1. Mg3Sc4Hf (P4/mmm): DFT (r2SCAN) density of states within about 0.4 eV of the Fermi level 1.001 states/eV per atom
2. Y2Ir3CoGa4 (P-4m2), neutral gallium vacancy (V_Ga) (site 3 of 3), 30-atom cell: DFT (PBEsol) density of states within about 0.4 eV of the Fermi level 0.600 states/eV per atom
3. Y2Ir3Ga (P63/mmc), zinc replacing gallium (Zn_Ga), 1 in 6: hybrid DFT (HSE06) density of states within about 0.4 eV of the Fermi level 0.456 states/eV per atom
4. FeO (Fm-3m): EV93 density of states within about 0.4 eV of the Fermi level 0.715 states/eV per atom, spin polarisation near the Fermi level -97.06 %, largest spin moment on one atom 3.643 μB [expt.: ordered moment = 4.03 μB (for Fe, for the composition Fe₀.₉₉O, at 8 K, by neutron diffraction, on a powder)]
5. CaPd3Ge2 (P63/mmc), neutral palladium vacancy (V_Pd) (7-fold site), 36-atom cell: DFT (PBEsol) density of states within about 0.4 eV of the Fermi level 0.434 states/eV per atom
6. Zr3Al2O (P4132): BLYP density of states within about 0.4 eV of the Fermi level 0.517 states/eV per atom
7. SrYAgIn (I-4m2): DFT (r2SCAN) density of states within about 0.4 eV of the Fermi level 0.563 states/eV per atom
8. V4W5 (I4/mmm), Ti substituting for V, 25% Ti: HSE12 density of states within about 0.4 eV of the Fermi level 0.617 states/eV per atom
9. NbWMoS6 (P3m1), As substituting for S (site 1 of 6), 1 in 24: GFN1-xTB (tight binding) (remark: doubtful: it relaxed to a cell whose proportions differ from the given one's by over 8%) density of states within about 0.4 eV of the Fermi level 0.408 states/eV per atom
10. LiPtIn2 (Fm-3m): DFT (LDA) density of states within about 0.4 eV of the Fermi level 0.239 states/eV per atom
11. Hf2TaSSe5, freestanding sheet: HSE12s density of states within about 0.4 eV of the Fermi level 0.290 states/eV per atom
12. LaIrSiN (P4/nmm), antimony replacing iridium (Sb_Ir), 1 in 8: hybrid DFT (HSE06) density of states within about 0.4 eV of the Fermi level 0.235 states/eV per atom